First-principles data

## MoSiC2 (space group No. 186)
DFT (LDA) results
enthalpy of formation: 0.3 eV per atom

## W3Ni2 (space group No. 71), keeping the Fe3Ni2 lattice
PW91 results
near-Fermi-level density of states (DOS, window half-width ≈ 0.2 eV): 0.729 states/eV per atom

## Hg5Zn3S7Se (space group No. 156)
DFT-PBE results
remark: doubtful
enthalpy of formation: -0.3 eV per atom

## W2MoGeSi5 (space group No. 42), +2.4% (001) biaxial strain
PET-OMAD-S (machine-learned potential) results
E_strain: 20.61 meV per atom
average in-plane stress (σ_xx + σ_yy)/2 (tensile > 0): 9.849 GPa

## wurtzite CdTe
WC results
remark: without LO-TO splitting
highest-frequency Γ mode without LO–TO splitting: 156 1/cm
observed: CdTe (F-43m): highest zone-centre phonon 141 cm⁻¹ (Raman scattering)

## BaSe2 (space group No. 139)
r2SCAN0+D4 results
calculated bandgap: 2.8 eV

## Hf2ZrTiO8 (space group No. 25)
DFT-HSE06 results
calculated minimum direct band gap: 3.875 eV

## Li2RuAl (space group No. 216)
DFT-PBEsol results
cell volume per atom: 13 A^3/atom

## Ge2BiSb3Se8 (space group No. 21)
DFT-PBE results
cell volume per atom: 27 A^3/atom

## Hg2B2O5 (space group P-1)
DFT-PBE results
mass density: 5.590 g/cm3
average nearest-neighbor distance: 1.515 Å
lattice constant a: 4.075 Å
b lattice parameter: 7.842 Å
unit-cell edge length c: 10.04 Å
mean distance between the mercury site and the 6 closest atoms: 2.675 Å

## PtAs2 (space group Pa-3)
PET-OMat-S (machine-learned potential) results
lowest ω_opt(Γ) (< 0 if imaginary): 96.83 1/cm

## GaAlAsBi (space group No. 25), uniaxial strain ε = +1% along [001]
DFT-PBE results
E_strain: 0.443 meV per atom
applied uniaxial stress (σ > 0 for tension): 0.560 GPa

## zinc-blende AlAs (space group F-43m), -3% biaxial strain in the (110) plane
DFT-PBEsol results
cell volume per atom: 22 A^3/atom
observed: unstrained AlAs (F-43m): volume 22.67 Å³/atom (diffraction)

## SnSi2 (space group No. 156)
DFT-PBE results
cell volume per atom: 25 A^3/atom

## FeGa (space group No. 221)
MACE-MPA-0 (machine-learned potential) results
longitudinal acoustic velocity (polycrystalline average): 4.287 km/s
transverse elastic wave velocity in the polycrystal: 1.903 km/s
θ_D from the mean sound velocity: 275.6 K

## SnSi5 (space group No. 44)
GFN1-xTB (tight binding) results
cell volume per atom: 23 A^3/atom

## cubic BaTiO3 (space group No. 221)
optB86b-vdW results
remark: doubtful
directionally averaged hole effective mass (harmonic mean): 1.121 m_0

## alpha-LiFePO4, +1% (001) biaxial strain
PET-OMat-S (machine-learned potential) results
cell volume per atom: 11 A^3/atom
observed: unstrained LiFePO4 (Pnma): volume 10.41 Å³/atom (293 K, diffraction)

## InAl3P2As2 (space group No. 6), +2.4% (001) biaxial strain
DFT (LDA) results
CBM effective mass: 0.11 m_0

## ZrLi (space group No. 221)
DFT-PBEsol results
mass density: 4.450 g/cm3
average nearest-neighbor distance: 2.876 Å
lattice constant a: 3.321 Å
mean distance between the lithium site and the 8 closest atoms: 2.876 Å

## HfMoS4 (space group No. 12)
PBE+D3(BJ) results
near-Fermi-level density of states (DOS, window half-width ≈ 0.2 eV): 0.566 states/eV per atom

## ScHfMo2Ga2 (space group Amm2), +3% uniaxial strain along [010]
DFT-PBEsol results
cell volume per atom: 17 A^3/atom

## AlBNAs (space group P-6m2), on the lattice of AlBNP
DFT (LDA) results
second-order elastic constant C33: 45.39 GPa
second-order elastic constant C44: 2.42 GPa

## rock-salt LiH, uniaxial strain ε = -0.8% along [111]
PBEsol+D3(BJ) results
E_strain: 0.175 meV per atom
applied uniaxial stress (σ > 0 for tension): -0.894 GPa